Simulation summary

[SCAN] dimanganese boride (Mn2B) (I4/mcm), [100] axis strained by +3%, remaining dimensions unchanged: calculated bandgap energy = 0.00 eV [lab value: unstrained Mn2B (phase not stated): band gap = 0 eV (a metal, no gap)]
[evGW0@r²SCAN] Ge3Si3N8 (R3), +1.5% isotropic strain within the (0001) plane: calculated bandgap energy = 4.69 eV
[DFT-HSE06] LaInHgTe3 (Cmcm): calculated bandgap energy = 1.49 eV
[rMS-RPBEl] La2C2As4ClF (Pm), pressurized to 2 GPa: calculated bandgap energy = 0.00 eV
[DFT-HSE06] Al4BP5 (I-4m2), in the Ga4BP5 lattice: calculated bandgap energy = 1.73 eV
[vdW-DF] La4Sn2O (I4/mmm): calculated bandgap energy = 0.00 eV
[DFT-HSE06] FePt2Co (Pmmm): calculated bandgap energy = 0.00 eV
[SCAN0] Ag2GeTe3 (Cmc2_1), -3% isotropic strain within the (100) plane: calculated bandgap energy = 1.48 eV [lab value: unstrained Ag2GeTe3 (phase not stated): band gap = 0.25 eV (existence of the compound disputed)]
[DFT-PBEsol] TaW2 (Cmmm): calculated bandgap energy = 0.00 eV
[N12-SX] Au2GeSe3 (Cm): calculated bandgap energy = 0.00 eV
[DFT-HSE06] rubidium hexafluoromanganate(IV) (Rb2MnF6) (P6_3mc), collinear AFM, moments changing sign from one (0001) plane to the next: calculated bandgap energy = 5.67 eV
[DFT-r2SCAN] ilmenite-type magnesium metagermanate (R-3), uniaxial strain ∥ [0001]: -1%: calculated bandgap energy = 4.81 eV [lab value: unstrained MgGeO3 (Pbca): optical gap = 5.68 eV (polycrystal, 295 K, diffuse reflectance)]
[DSH] C26H26F2N2S3 (P-1): calculated bandgap energy = 2.30 eV
[rVV10] C8H6N2O2S4 (P-1): calculated bandgap energy = 1.03 eV
[DFT-HSE06] NaCaLaBr6 (P3): calculated bandgap energy = 5.09 eV
[DFT-HSE06] WCoFe6 (Fmmm) (remark: doubtful: it relaxed to a cell whose proportions differ from the given one's by over 8%): calculated bandgap energy = 0.00 eV
[DFT-r2SCAN] β-gallium selenide (P6_3/mmc), uniaxial strain ∥ [0001]: +0.5%: calculated bandgap energy = 1.52 eV [lab value: unstrained GaSe (P63/mmc): band gap = 2.0 eV]
[DFT-HSE06] K3Ag2AuAs2 (P2/c): calculated bandgap energy = 1.66 eV
[PBEsol+DMFT] NbPt (Pm-3m): calculated bandgap energy = 0.00 eV [lab value: NbPt (phase not stated): band gap = 0 eV (a metal, no gap)]
[r²SCAN+D3(BJ)] carbon disulfide (CS2) (P4_2/mnm), pressurized to 4 GPa: calculated bandgap energy = 2.16 eV
[DFT-PBEsol] CsKCa2Sb2 (P4mm), on the lattice of CsKCa2Bi2: calculated bandgap energy = 1.42 eV
[r²SCAN+rVV10] h-boron nitride, -1.5% isotropic strain within the (0001) plane: calculated bandgap energy = 4.24 eV [lab value: unstrained BN (hexagonal, P63/mmc): band gap = 6.4 eV (approximate)]
[r²SCAN+rVV10] C4H10N4O2 (P-1), pressurized to 2 GPa: calculated bandgap energy = 5.28 eV
[DFT-r2SCAN] VNiSi (P-62m) (remark: not the ground state): calculated bandgap energy = 0.00 eV